Calculated properties

[PET-OMAD-S (machine-learned potential)] diamond cubic Sn, -0.8% [001] uniaxial strain (remark: without LO-TO splitting): highest Γ-point phonon frequency = 185 cm⁻¹; vs expt.: Sn (alpha (diamond cubic), Fd-3m): highest zone-centre phonon = 196.7 cm⁻¹ (film, 300 K, Raman mapping)
[PBE] CdZnS2 [P3m1], +0.75% uniaxial strain along [1-100] (remark: without LO-TO splitting): highest Γ-point phonon frequency = 309 cm⁻¹
[PBEsol] ordered Mg0.75Cd0.25O [Pm-3m, no. 221], P = 3 GPa (remark: without LO-TO splitting): highest Γ-point phonon frequency = 585 cm⁻¹
[SevenNet-0 (machine-learned potential)] Li2 O6 Ti1 W1 [P4/mmm, no. 123] (remark: without LO-TO splitting): highest Γ-point phonon frequency = 842 cm⁻¹